Computed values

[PBEsol+SOC] BeHgMnTe3 (Imm2) (remark: not the ground state): largest atomic spin magnetic moment = 4.241 μ_B, maximum absolute m_orb over all atomic sites = 0.025 μ_B
[r2SCAN] monoclinic NiV2O6 (C2/m, no. 12) (remark: doubtful: it relaxed to a cell whose proportions differ from the given one's by over 8%): largest atomic spin magnetic moment = 1.640 μ_B
[PBEsol] monoclinic CaFeOTe (P2_1/m, no. 11), lattice fixed to that of CaFeOSe (remark: doubtful: differences from other cells or methods may come from unequal k-meshes, smearings or other settings): largest atomic spin magnetic moment = 2.823 μ_B
[r2SCAN+rVV10] monoclinic CoC2N2S2 (C2/m, no. 12), under an applied pressure of 1 GPa: largest atomic spin magnetic moment = 2.467 μ_B [observed: CoC2N2S2 (C2/m) at ambient pressure: ordered moment 3.018 μB (for Co, 1.5 K, powder neutron diffraction)]
[WC] trigonal BaMnWO6 (P312, no. 149), uniaxially strained by -1% along [11-20]: largest atomic spin magnetic moment = 2.633 μ_B
[sX-LDA] triclinic CuGeF6 (P-1, no. 2), -1.5% (001) biaxial strain, out-of-plane dimension fixed: largest atomic spin magnetic moment = 0.914 μ_B
[SOGGA] monoclinic Na2CoSnO4 (P2/m, no. 10): largest atomic spin magnetic moment = 2.559 μ_B
[HSE12] rhombohedral FrRuCl6 (R-3, no. 148) (remark: not the ground state): largest atomic spin magnetic moment = 2.108 μ_B
[rVV10+U+SOC] rhombohedral MnMgC2O6 (R-3, no. 148): largest atomic spin magnetic moment = 4.639 μ_B, maximum absolute m_orb over all atomic sites = 0.000 μ_B
[r2SCAN] Cu3V2O8 (P-1): largest atomic spin magnetic moment = 0.687 μ_B
[r2SCAN] monoclinic Nd2O3 (C2/m, no. 12): largest atomic spin magnetic moment = 2.885 μ_B [observed: Nd2O3 (P-3m1): ordered moment 1.87 μB (for Nd, give or take 0.1, at 0.28 K, by neutron diffraction, on a polycrystal)]
[rev-vdW-DF2] cubic Mn2CoAl (F-43m, no. 216), +3% isotropic strain within the (110) plane: largest atomic spin magnetic moment = 3.128 μ_B
[r2SCAN] cubic Zn2VO4 (Fd-3m, no. 227): largest atomic spin magnetic moment = 0.880 μ_B
[HSE06] monoclinic ordered CrSe1.5S0.5 (Cm, no. 8) (remark: doubtful): largest atomic spin magnetic moment = 2.671 μ_B
[LDA] MnAlF5 (Immm), +2.4% biaxial strain in the (100) plane, other dimensions held: largest atomic spin magnetic moment = 4.571 μ_B [observed: unstrained MnAlF5 (phase not stated): ordered moment 4.05 μB (for Mn, 1.2 K)]
[HSE06] cubic VFeCoSi (F-43m, no. 216) (remark: doubtful): largest atomic spin magnetic moment = 1.552 μ_B
[v2-sregTM] tetragonal NbVF6 (I4/mmm, no. 139), +4.5% (001) biaxial strain, out-of-plane dimension fixed: largest atomic spin magnetic moment = 2.454 μ_B
[r2SCAN] NiPtF6 (R-3), -1.5% biaxial strain in the (10-10) plane: largest atomic spin magnetic moment = 1.732 μ_B, strain energy per atom = 1.680 meV atom⁻¹, average in-plane stress (tensile positive) = -1.497 GPa
[mBEEF] monoclinic Ag2AuCoO4 (Pm, no. 6), lattice fixed to that of Na2AuCoO4: largest atomic spin magnetic moment = 1.585 μ_B
[PBEsol] monoclinic CsCuAlF6 (C2, no. 5), lattice fixed to that of CsAgAlF6: largest atomic spin magnetic moment = 0.712 μ_B
[r2SCAN] R-phase BiFeO3, uniaxially strained by -1% along [0001]: largest atomic spin magnetic moment = 3.878 μ_B [observed: BiFeO3 (R3c): ordered moment 3.9 μB (for Fe, give or take 0.2, including the spin that spreads onto neighbouring oxygen, at 5 K, by inelastic neutron scattering, on a single crystal)]
[HSE06] tetragonal CuSO4 (I-4, no. 82), lattice fixed to that of AgSO4: largest atomic spin magnetic moment = 0.815 μ_B [observed: unstrained CuSO4 (Pnma): ordered moment 0.83 μB (for Cu, 4.2 K)]
[HSE06+D3(BJ)] trigonal VMoSSe3 (P3m1, no. 156), lattice fixed to that of NbMoSSe3: largest atomic spin magnetic moment = 1.188 μ_B
[HSE06] orthorhombic MgMn3STe3 (Amm2, no. 38) (remark: not the ground state): largest atomic spin magnetic moment = 4.572 μ_B
[PBEsol] rhombohedral NiSnF6 (R-3, no. 148), uniaxially strained by -2% along [0001]: largest atomic spin magnetic moment = 1.688 μ_B, strain energy per atom = 0.921 meV atom⁻¹, uniaxial stress σ (positive in tension) = -1.102 GPa
[HSE06] hexagonal SrNi (P6_3/mmc, no. 194), lattice fixed to that of BaNi: largest atomic spin magnetic moment = 0.951 μ_B
[r2SCAN+rVV10] CuCd2As2O8 (P-1): largest atomic spin magnetic moment = 0.695 μ_B
[AM05] tetragonal AgFeO2 (I-42d, no. 122): largest atomic spin magnetic moment = 3.499 μ_B
[HSE06+D3(BJ)] monoclinic W2VS5Te (Cm, no. 8): largest atomic spin magnetic moment = 1.041 μ_B
[HISS] monoclinic CrWCl2F4 (C2/m, no. 12): largest atomic spin magnetic moment = 3.279 μ_B
[rSCAN] cubic VInF3 (Pm-3m, no. 221): largest atomic spin magnetic moment = 2.583 μ_B
[LAK] cubic Ba2CrNbS6 (Fm-3m, no. 225) (remark: not the ground state): largest atomic spin magnetic moment = 2.858 μ_B